Zn2GeS4 in I-42m; a calculation of effective masses (r²SCAN on HSE06's structure, without spin-orbit coupling); abs(Ev↑ − Ev↓): 0.00 eV
Ta5N6 in P63/mcm; DFT (r2SCAN); critical strain at the ideal tensile strength: 20 %; ideal tensile strength along the c axis: 79.6 GPa
Ra2HCl2F in P4/nmm; AFQMC on cohesion (against r²SCAN); cohesive energy correction ΔE_coh from AFQMC: 0.03 eV atom⁻¹
HgBaS2 in Pmc21; r²SCAN+rVV10; crystallographic density Dx: 6.01 g cm⁻³; decomposition energy ΔEd (compound minus competing phases): -24 meV atom⁻¹; cohesive energy: 3.68 eV atom⁻¹ [expt.: density = 5.92 g/cm³ (measured density)]
Th3CaN4 in Pm-3m; DFT (r2SCAN); crystallographic density Dx: 9.78 g cm⁻³; decomposition energy ΔEd (compound minus competing phases): 16 meV atom⁻¹; cohesive energy: 6.55 eV atom⁻¹; total DOS at the Fermi energy: 0.24 per eV per atom
IrMnSi in Pnma; DFT (r2SCAN); crystallographic density Dx: 10.71 g cm⁻³; decomposition energy ΔEd (compound minus competing phases): -124 meV atom⁻¹; cohesive energy: 5.71 eV atom⁻¹; total DOS at the Fermi energy: 0.05 per eV per atom
Sn3Ti7H2 in Cmmm; PBEsol+DMFT at 600 K with a fixed double counting, paramagnetic; DMFT bandgap Eg in the PM phase: 0.0 eV; correlation-induced mass enhancement calculated with DMFT: 1.34; γ_DMFT per f.u.: 33.5 mJ/(mol K²); maximum DMFT instantaneous local moment √⟨m_z²⟩: 1.67 μB; largest persistent on-site moment along one axis in the paramagnetic DMFT solution: 0.31 μB
AlAgS2 in P3m1; DFT (r2SCAN); E_f: -0.84 eV atom⁻¹
Al2MgCaBa2F14 in C2/c; a fit to the RPA's screening (on r²SCAN's bands); range-separation parameter μ: 1.45 Å⁻¹
BeTe in F-43m; hybrid DFT (HSE06); calculated bandgap: 2.67 eV [expt.: band gap = 2.8 eV (indirect)]
Ir4ThSr in F-43m; DFT (r2SCAN); E_f: -0.65 eV atom⁻¹
Co2GeP in P21/c; DFT (r2SCAN); crystallographic density Dx: 7.70 g cm⁻³; decomposition energy ΔEd (compound minus competing phases): -33 meV atom⁻¹; cohesive energy: 4.55 eV atom⁻¹; total DOS at the Fermi energy: 0.17 per eV per atom
Al4Fe5Si in P4/mmm, spin polarisation off; DFT (r2SCAN); crystallographic density Dx: 6.16 g cm⁻³; cohesive energy: 4.37 eV atom⁻¹; total DOS at the Fermi energy: 1.158 per eV per atom
AgInSiSe4 in I-4; hybrid DFT (HSE06); cell volume per atom: 27.9 Å^3/atom
V2Ca3O7 in P21; r²SCAN+U; cell volume per atom: 11.5 Å^3/atom
CaLi2O2 in P-3m1; AFQMC on the volume (against r²SCAN+rVV10); relative AFQMC correction to the equilibrium volume: 1.8 %
chalcopyrite MgGeP2; r²SCAN+rVV10; magnetization M: 0.00 μB/atom
CdAg2SiTeS3 in Cm; hybrid DFT (HSE06); calculated bandgap: 1.54 eV
TlGaSe2 in I4/mcm; DFT (r2SCAN); cell volume per atom: 26.7 Å^3/atom [expt.: volume = 26.01 Å³/atom (diffraction)]
BaCa2Cl6 in P-31m; DFT (r2SCAN); crystallographic density Dx: 2.50 g cm⁻³; decomposition energy ΔEd (compound minus competing phases): 27 meV atom⁻¹; cohesive energy: 4.34 eV atom⁻¹
(101) InSc surface in P4/mmm; DFT (r2SCAN); work function: 4.05 eV
rocksalt HgPo; DFT (r2SCAN); crystallographic density Dx: 11.13 g cm⁻³; decomposition energy ΔEd (compound minus competing phases): 85 meV atom⁻¹; cohesive energy: 1.30 eV atom⁻¹; total DOS at the Fermi energy: 0.63 per eV per atom [expt.: density = 11.1 g/cm³ (halite type)]
Ca2Al2Sn2O9 in Pbcn; r²SCAN+rVV10; magnetization M: 0.00 μB/atom
SiN2 in Pa-3, (100) surface; r²SCAN+rVV10; ionization potential (IP): 6.14 eV
V4O5(PO4)2 in P1; derived from the RPA on the spins' coupling (on r²SCAN+U's orbitals) (remark: too small to rank the orders); ΔE_RPA = E(FM) − E(lowest antiparallel order): -0.5 meV per magnetic atom
Ga2Co5Mn in I4/mmm; DFT (r2SCAN); E_f: -0.14 eV atom⁻¹
(111) LaCa3H8 surface in Pm-3m; DFT (r2SCAN); surface energy γ: 0.50 J m-2
Ga2Ni6Y3 in Im-3m; PBEsol+DMFT at 600 K with a fixed double counting; DMFT magnetic-ion character of the band-edge states (lesser of the two edge values, 0 if there is no gap or a broad band defines it): 0.00 %
CaFeO5As in P212121; r²SCAN+U; crystallographic density Dx: 4.15 g cm⁻³; decomposition energy ΔEd (compound minus competing phases): 49 meV atom⁻¹
GaBe2CuSe4 in I-4; hybrid DFT (HSE06); calculated bandgap: 2.49 eV
CoHfSi in Pnma; r²SCAN+DMFT at 600 K with a fixed double counting, paramagnetic; DMFT bandgap Eg in the PM phase: 0.0 eV; correlation-induced mass enhancement calculated with DMFT: 1.21; γ_DMFT per f.u.: 6.0 mJ/(mol K²); instantaneous on-site magnetic moment m_inst (DMFT): 1.371 μB; DMFT persistent local moment: 0.16 μB
hübnerite (WMnO4); DFT (r2SCAN); crystallographic density Dx: 7.35 g cm⁻³; decomposition energy ΔEd (compound minus competing phases): -89 meV atom⁻¹; cohesive energy: 6.06 eV atom⁻¹ [expt.: density = 7.2 g/cm³ (huebnerite, mineral, from specific gravity)]